Simulation summary

Experiment gives bulk HfO2 (monoclinic, P21/c) a smallest direct gap of 5.61 eV (powder, 300 K, diffuse reflectance). According to hybrid DFT (HSE06), the (010) surface of monoclinic HfO2 in P21/c (10.3 Å film) (remark: doubtful: the cell's symmetry or starting geometry may have kept it from a lower structure) has a computed smallest direct gap of 2.952 eV.
According to PET-MAD-S 1.6 (machine-learned potential), hexagonal Ca3Ag3P2As in #189 has an elastic constant C44 of 44.36 GPa, a Poisson's ratio (Hill average) of 0.248, a longitudinal speed of sound in a polycrystal of 4.867 km/s, a transverse speed of sound in a polycrystal of 2.818 km/s and an elastic Debye temperature of 340.8 K.
According to DFT (PBEsol), HfTiSi2 in P21/m has a volume of 15.7 Å³/atom.
According to DFT (PBEsol), a C substitutional on N in tetragonal TiN in #139 (under +0.75% of biaxial strain in the (001) plane, 1 in 16) has a density of states within about 0.4 eV of the Fermi level of 0.407 states/eV per atom.
According to DFT (PBE), F substituting for O (site 4 of 4) in LuScSi2O7 in C2 (1 in 21) has a net spin moment of the cell of 0.926 μB and a largest spin moment on one atom of 0.225 μB.
When TaSi2 (P6222) is measured, the formation enthalpy is -119.3 kJ/mol (hexagonal). At the DFT (PBEsol) level, C40 TaSi2 in P6222 shows an energy of formation of -0.58 eV/atom.
At the DFT (PBE) level, NbVO5 in P1 shows a lattice constant a of 3.726 Å, a lattice constant b of 4.099 Å and a lattice constant c of 6.462 Å.
At the rev-vdW-DF2 level, a Ta substitutional on Y in tetragonal YB2C2 in #127 (1 in 8) shows a density of states within about 0.4 eV of the Fermi level of 0.159 states/eV per atom.
According to PBE0@PBE, the (001) face of baddeleyite-type TaNO (10.3 Å film) has an ionization energy of 8.03 eV.
At the PET-MAD-S 1.6+D3(BJ) (machine-learned potential) level, rhombohedral ordered InSe0.5S0.5 in #160 shows a bulk modulus of 31 GPa.
According to DFT (PBE), the (110) surface of KAg3Se2 in C2/m (12.7 Å film) has a surface energy of 0.18 J/m2.
At the revPBE level, monoclinic Hf4PtCd in #12 shows a density of states within about 0.2 eV of the Fermi level of 0.602 states/eV per atom.